Computed values

We ran DFT (PBE) on iron(II) fluoride [Pbca] and found that its cell volume per atom is 11.6 A^3/atom. In experiments on FeF2 (P42/mnm), the volume is 12.16 Å³/atom (diffraction).
When uranium trioxide [P6₃/mmc] (no spin) is calculated with r2SCAN+U, the cell volume per atom is 10.9 A^3/atom. Measurements on UO3 (Pm-3m) find a volume of 17.82 Å³/atom (diffraction).
We ran DFT (r2SCAN) on YBeB₄ [Cmmm] and found that its magnetization M is 0.00 Bohr magnetons per atom.
We ran DFT (r2SCAN) on ZrRhSi [Pnma] and found that its ρ is 7.69 g cm⁻³, its E_coh is 6.43 eV/atom and its DOS(EF) is 0.61 per eV per atom.
When CoCl₂·2H₂O [Immm] is calculated with DFT (PBE), the cell volume per atom is 13.5 A^3/atom. When CoH4Cl2O2 (C2/m) is measured, the volume is 12.24 Å³/atom (298 K, diffraction).
When dicesium trisulfide [Cmc2₁] is calculated with DFT (PBE), the cell volume per atom is 36.9 A^3/atom. Experimentally, Cs2S3 (Cmc21) has a volume of 34.21 Å³/atom (diffraction).
When barium vanadium sulfide [C2/c] is calculated with DFT (r2SCAN), the ρ is 4.05 g cm⁻³ and the E_coh is 4.64 eV/atom. Measurements on BaVS3 (hexagonal, P63/mmc) find a density of 4.28 g/cm³ (X-ray diffraction).
We ran DFT (r2SCAN) on Cs₂AgAlC₆ [Pmm2] and found that its ρ is 3.21 g cm⁻³ and its E_coh is 5.05 eV/atom.
When AgCuS [Cmcm] is calculated with DFT (r2SCAN), the cell volume per atom is 19.2 A^3/atom. In the lab, it shows a volume of 18.00 Å³/atom (diffraction).
When potassium manganese phosphate [R3̄] is calculated with r2SCAN+U, the magnetization M is 0.00 Bohr magnetons per atom.
When Ag₂MnGaTe₄ [Pmn2₁] is calculated with DFT (r2SCAN), the magnetization M is 0.50 Bohr magnetons per atom.
We ran DFT (r2SCAN) on UON [Pnma] and found that its magnetization M is 0.33 Bohr magnetons per atom.
When chromium dioxide [C2/m] is calculated with r2SCAN+U, the ρ is 4.64 g cm⁻³, the energy above the convex hull of competing phases is 54 meV atom⁻¹ and the DOS(EF) is 0.17 per eV per atom. Measurements on CrO2 (P42/mnm) find a density of 4.8 g/cm³ (powder).
We ran r2SCAN+U on Sr5Y2Mn2O10 [R-3m] and found that its maximum local magnetic moment is 4.11 μ_B, its net magnetization is 0.00 T and its energy by which FM order is favored over the best competing order is -87 meV per magnetic atom.
We ran r2SCAN+rVV10 on VW₄S₈Cl₂ [P3m1] and found that its formation energy from the elements is -1.06 eV/atom.
When LiVMoF6 [R3] is calculated with r2SCAN+U, the calculated E_gap is 2.93 eV.